DFT-PBEsol gives zinc-blende CdTe in F-43m (-3% biaxial strain in the (001) plane) a density of 5.953 g/cm³, a mean distance to the nearest neighbour of 2.794 Å, a shortest distance from Cd to its first shell of neighbours of 2.794 Å, a longest distance from Cd to its first shell of neighbours of 2.794 Å and a strain normal to the (001) plane of 3.980 %. Measurements on unstrained CdTe (sphalerite, F-43m) find a density of 5.8569 g/cm³ (298 K, X-ray density). DFT-PBEsol predicts that B3 CaTe has a density of 3.238 g/cm³, a mean distance to the nearest neighbour of 3.034 Å, a lattice constant a of 7.006 Å and a shortest distance from Ca to another atom of 3.034 Å. When CaTe (B1, Fm-3m) is measured, the density is 4.33 g/cm³. DFT-PBEsol predicts that LaYAl2O6 in Imm2 has a density of 5.990 g/cm³, a mean distance to the nearest neighbour of 1.979 Å, a lattice constant a of 5.284 Å, a lattice constant b of 7.464 Å, a lattice constant c of 5.310 Å and a mean distance from the Y site to its 5 nearest neighbours of 2.333 Å. DFT-PBEsol predicts that Nb4BCP2 in P-3m1 has a density of 6.994 g/cm³, a mean distance to the nearest neighbour of 2.314 Å, a lattice constant a of 3.291 Å, a lattice constant c of 11.55 Å and a mean distance from the P site to its 6 nearest neighbours of 2.552 Å. DFT-PBEsol gives GaNbO2Se2 in Cmmm, #65 a density of 6.005 g/cm³, a mean distance to the nearest neighbour of 2.200 Å, a lattice constant a of 6.841 Å, a lattice constant b of 8.683 Å, a lattice constant c of 3.282 Å and a mean distance from the Ga site to its 2 nearest neighbours of 2.197 Å. DFT-PBE predicts that ScNi2 in Fd-3m has a density of 6.519 g/cm³, a mean distance to the nearest neighbour of 2.586 Å, a lattice constant a of 6.916 Å and a mean distance from the Ni site to its 6 nearest neighbours of 2.445 Å. As measured, it has a = 6.906 Å (diffraction). DFT-PBEsol gives Ge2Au2Te5 in P3m1 (P3m1 order with 14% unlike pairs) a density of 8.607 g/cm³, a mean distance to the nearest neighbour of 2.805 Å, a lattice constant a of 4.101 Å and a lattice constant c of 31.18 Å. DFT-PBE gives CaZn5 in P6/mmm a density of 5.713 g/cm³, a mean distance to the nearest neighbour of 2.707 Å, a lattice constant a of 5.401 Å, a lattice constant c of 4.222 Å and a mean distance from the Zn site to its first shell of neighbours of 2.650 Å. In experiments on it, a = 5.416, c = 4.191 Å (CaZn5 type).